DFT results

At the DFT-PBEsol level, Nb3W4Mo (P4/mmm) (-2% uniaxial strain along [110]) shows a cell volume per atom of 16.1 A^3/atom.
At the DFT-PBEsol level, Hf4Rh4Sb3As (P-43m) shows a cell volume per atom of 19.6 A^3/atom.
According to PET-OMAD-S (machine-learned potential), Ti2BAs (Cmcm) has an incompressibility of 124 GPa.
According to DFT (LDA), C14H12Br4 (P-1) (at 1 GPa) has a m_e* of 1.02 m0.
At the vdW-DF-cx level, InAl2P2Sb (Cm) shows a theoretical energy gap of 1.07 eV.
According to r2SCAN+D3(BJ), COTe (R3m) has a modulus of rigidity (Hill average) of 4.07 GPa, a modulus of elasticity (Hill average) of 10.06 GPa, a single-crystal elastic constant C11 of 9.59 GPa, a single-crystal elastic constant C12 of 3.19 GPa and a single-crystal elastic constant C13 of 1.51 GPa.
At the r2SCAN+D3(BJ) level, TiS2 (P63/mmc) shows a cell volume per atom of 19.2 A^3/atom. In the lab, TiS2 (C2/m) shows a volume of 39.12 Å³/atom (diffraction).
At the DFT-PBEsol level, La3Te4 (I-43d) shows a formation energy of -1.62 eV per atom.
At the EAM (force field) level, Co2PdFe9 (P4/mmm) shows an incompressibility of 181 GPa.
According to DFT-r2SCAN, U2RhMg8 (P4/mmm) (remark: doubtful: it includes the strain energy of another functional's geometry) has a formation energy of 0.17 eV per atom.
At the vdW-DF-cx level, beta-cobalt shows a single-crystal elastic constant C12 of 188.1 GPa, a single-crystal elastic constant C44 of 160.1 GPa, a largest on-site spin moment of 1.606 μ_B, a Poisson's ratio from the Hill-averaged bulk and shear moduli of 0.292, a longitudinal sound velocity v_l (polycrystalline) of 6.375 km s⁻¹ and a S-wave velocity of the polycrystalline material of 3.456 km s⁻¹. In the lab, it shows a C12 of 160 GPa (298 K), a C44 of 92 GPa (298 K) and a Poisson's ratio of 0.337 (β (fcc), 298 K). In the lab, Co (P63/mmc) shows a transverse speed of sound of 3000 m/s. In the lab, Co (cubic close-packed (fcc), nanocrystalline, Fm-3m) shows an ordered moment of 1.8 μB (film, 21.6 nm, for Co, 300 K, SQUID magnetometry). In the lab, Co (fcc + hcp) shows a longitudinal speed of sound of 5.749 km/s (polycrystal, cast, mixed 33% fcc and 67% hcp).
At the r2SCAN+rVV10 level, Ge4SeTe3 (Pm) (+0.8% uniaxial strain along [100]) (remark: doubtful: the gap is so narrow that the bands may be inverted) shows a reciprocal of the direction-averaged inverse hole effective mass of 0.116 m0.
At the PBEsol+DMFT level, Mn2CoPb (F-43m) shows a largest long-lived d-shell local moment in the paramagnetic state of 3.670 μ_B and a maximum equal-time d-shell moment of 3.795 μ_B.
At the DFT-r2SCAN level, WSiC2 (R3m) (-0.8% uniaxial strain along [1-100]) shows a cell volume per atom of 11.6 A^3/atom.
According to DFT-PBEsol, HfZrMo2Si2 (Pmn21) has an elastic-constant Debye temperature T_D of 457.0 K.
According to rVV10, fcc Rn (started as fcc) has a modulus of rigidity (Hill average) of 3.27 GPa, a modulus of elasticity (Hill average) of 8.45 GPa, a single-crystal elastic constant C11 of 9.13 GPa, a single-crystal elastic constant C12 of 5.53 GPa and a single-crystal elastic constant C44 of 4.89 GPa.
According to DFT-r2SCAN, Sc5BiSe4 (Immm) (+1% biaxial strain in the (001) plane) has a near-Fermi-level density of states (DOS, window half-width ≈ 0.2 eV) of 0.565 states/eV per atom, an energy relative to the unstrained structure of 1.976 meV atom⁻¹ and a mean in-plane stress σ_∥ (positive = tensile) of 1.417 GPa.
At the DFT-PBEsol level, bismuth-IV (-2.25% biaxial strain in the (010) plane) (remark: doubtful) shows an energy relative to the unstrained structure of 8.264 meV atom⁻¹.
At the PET-OMat-S (machine-learned potential) level, CoAu2CuSn4 (P3m1) shows a lowest optical phonon frequency at Γ (imaginary shown as negative) of 46.04 cm-1.
At the MACE-MPA-0 (machine-learned potential) level, TiCo2P2 (I4/mmm) shows a single-crystal elastic constant C44 of 48.69 GPa, a Poisson's ratio from the Hill-averaged bulk and shear moduli of 0.344, a longitudinal sound velocity v_l (polycrystalline) of 6.913 km s⁻¹, a S-wave velocity of the polycrystalline material of 3.371 km s⁻¹ and an elastic-constant Debye temperature T_D of 493.2 K.
According to WC, L12-ordered CrPt3 has a theoretical energy gap of 0.00 eV.
At the DFT-PBEsol level, Zr4Rh4Sb3As (P-43m) (remark: without LO-TO splitting) shows an ω_max(Γ) of 234 cm-1.
According to DFT-HSE06, CaLaAuCu (F-43m) (remark: doubtful: it includes the strain energy of another functional's geometry) has a formation energy of -0.46 eV per atom.
According to PET-MAD-S 1.6+D3(BJ) (machine-learned potential), C3H5Br5NNb (Pna21) (on the lattice of C3H5Cl5NNb) has a lowest optical phonon frequency at Γ (imaginary shown as negative) of 13.25 cm-1.
According to OFR2, Pt7Pd (Fm-3m) (at 6 GPa) has a theoretical energy gap of 0.00 eV.
At the DFT-PBEsol level, CoCu7 (P-6m2) shows a formation energy of 0.10 eV per atom.
At the HSE12 level, Mo2FePt9 (P4/mmm) shows a theoretical energy gap of 0.00 eV.
According to PET-OMat-S (machine-learned potential), TiNi2Ga (P4/mmm) (+0.8% biaxial strain in the (001) plane) has a cell volume per atom of 13.1 A^3/atom. Measurements on unstrained TiNi2Ga (Fm-3m) find a volume of 12.71 Å³/atom (diffraction).
According to MACE-MPA-0 (machine-learned potential), In2Ga3Al2P7 (R3m) (-1.5% uniaxial strain along [1-100]) has a cell volume per atom of 22.3 A^3/atom.
At the DFT (LDA) level, Sn2ZrS3Te3 (P3m1) (+0.8% uniaxial strain along [11-20]) shows a theoretical energy gap of 0.00 eV.
According to PBEsol+DMFT, SrSn2NiF8 (P2/m) has a largest long-lived d-shell local moment in the paramagnetic state of 1.933 μ_B and a maximum equal-time d-shell moment of 1.950 μ_B.
According to DFT-HSE06, Ba2MgAgAl4 (C2/m) (-0.8% uniaxial strain along [010]) has a cell volume per atom of 28.5 A^3/atom.